Task: estimate the PBE+U result for strontium chromium oxide (Sr2Cr3O8) (No. 12).
Answer: volume 13.2 Å³/atom

Experiment gives LaSe (Fm-3m) at ambient pressure a volume of 27.65 Å³/atom (diffraction).
Q: What does GGA-PBE give for rock-salt LaSe (Fm-3m) (at 1.5 GPa)?
A: The volume is 27.9 Å³/atom.

In experiments on unstrained B (R-3m), the volume is 7.32 Å³/atom (diffraction).
Task: estimate the r²SCAN result for α-rhombohedral elemental boron (uniaxial strain ε = +1.5% along [1-100]).
Answer: volume 7.3 Å³/atom

Task: estimate the MACE-MPA-0 (machine-learned potential) result for YInH6O6 (P-6).
Answer: volume 9.2 Å³/atom

Q: What does PET-OMAD-S+D3(BJ) (machine-learned potential) give for Sc8AlInN10 (R-3m)?
A: The volume is 10.7 Å³/atom.

Task: estimate the PBE+D3(BJ) result for GaAlN2 (R3m).
Answer: volume 11.0 Å³/atom

Task: estimate the GGA-PBE result for ordered HgSe0.5Te0.5 (No. 156) (remark: doubtful).
Answer: volume 33.9 Å³/atom

Task: estimate the GGA-PBE result for scandium gallium nitride (ScGa2N3) (No. 156).
Answer: volume 12.7 Å³/atom

As measured, unstrained BaTiO3 (Amm2) has a volume of 12.85 Å³/atom (diffraction).
Q: What does rigid-ion Morse (force field) give for orthorhombic barium metatitanate (+1% equibiaxial strain in (001)) (remark: doubtful)?
A: The volume is 13.0 Å³/atom.

Q: What does PET-OMat-S (machine-learned potential) give for β-Ge3N4 (P63/m)?
A: The volume is 12.7 Å³/atom.

Q: What does GGA-PBEsol give for PtSTe (No. 216)?
A: The volume is 24.7 Å³/atom.

Task: estimate the MACE-MPA-0 (machine-learned potential) result for hafnium tin oxide (HfSnO4) (No. 166).
Answer: volume 11.0 Å³/atom

As measured, LaInO3 (Pnma) has a volume of 13.97 Å³/atom (295 K, diffraction).
Task: estimate the GGA-PBE result for orthorhombic lanthanum indium oxide (No. 62).
Answer: volume 14.5 Å³/atom

Task: estimate the r²SCAN result for Zr2Rh4AlSb (R-3m) (-2% biaxial strain in the (0001) plane).
Answer: volume 16.3 Å³/atom

Task: estimate the MACE-MPA-0 (machine-learned potential) result for lead silicide (PbSi4) (No. 119).
Answer: volume 24.0 Å³/atom

Task: estimate the MACE-MPA-0 (machine-learned potential) result for Pt3NiGeSi3 (No. 6) (-1.6% equibiaxial strain in (001)).
Answer: volume 14.7 Å³/atom

Q: What does DFT-LDA give for Co3Au3Sn2 intermetallic (No. 160)?
A: The volume is 16.2 Å³/atom.

Q: What does DFT-LDA give for thallium(I) pertechnetate (No. 88)?
A: The volume is 15.7 Å³/atom.

Q: What does MACE-MPA-0 (machine-learned potential) give for Al3Ag intermetallic (No. 221)?
A: The volume is 16.7 Å³/atom.

In the lab, TlF (Pma2) shows a volume of 21.63 Å³/atom (diffraction).
Task: estimate the rVV10 result for thallium monofluoride (No. 225).
Answer: volume 21.9 Å³/atom

As measured, Si2Ni (Fm-3m) has a volume of 13.17 Å³/atom (diffraction).
Q: What does MACE-MPA-0 (machine-learned potential) give for Si2Ni (No. 225)?
A: The volume is 13.5 Å³/atom.

Q: What does PET-OMAD-S (machine-learned potential) give for Cd4S2SeTe (No. 6)?
A: The volume is 27.8 Å³/atom.

Q: What does GGA-PBEsol give for Li3VTe3S (No. 160)?
A: The volume is 30.5 Å³/atom.

Q: What does GGA-PBEsol give for SrCoNO2 (No. 123)?
A: The volume is 11.0 Å³/atom.

Task: estimate the GGA-PBEsol result for tungsten vanadium nitride (W2VN3) (No. 174).
Answer: volume 10.2 Å³/atom

Task: estimate the SevenNet-0 (machine-learned potential) result for Ge2Si3C3Sn2 (R3m).
Answer: volume 16.5 Å³/atom

Task: estimate the GFN1-xTB (tight binding) result for ordered MoS1.5Se0.5 (No. 156) (uniaxial strain ε = +3% along [1-100]) (remark: doubtful: it relaxed to a cell whose proportions differ from the given one's by over 8%).
Answer: volume 18.8 Å³/atom

Q: What does r²SCAN give for cesium lanthanum bromide (Cs3LaBr6) (No. 225)?
A: The volume is 50.3 Å³/atom.

Task: estimate the MACE-MPA-0 (machine-learned potential) result for copper zinc lead oxide (CuZnPb2O6) (No. 146).
Answer: volume 12.5 Å³/atom

Q: What does MEAM (force field) give for MnCo7 intermetallic (No. 123) (+2% equibiaxial strain in (110))?
A: The volume is 11.4 Å³/atom.

Q: What does SevenNet-l3i5 (machine-learned potential) give for strontium zirconium oxide (Sr3Zr2O7) (No. 139)?
A: The volume is 15.5 Å³/atom.

Q: What does DFT-LDA give for indium aluminum antimonide (InAl2Sb3) (No. 156)?
A: The volume is 30.4 Å³/atom.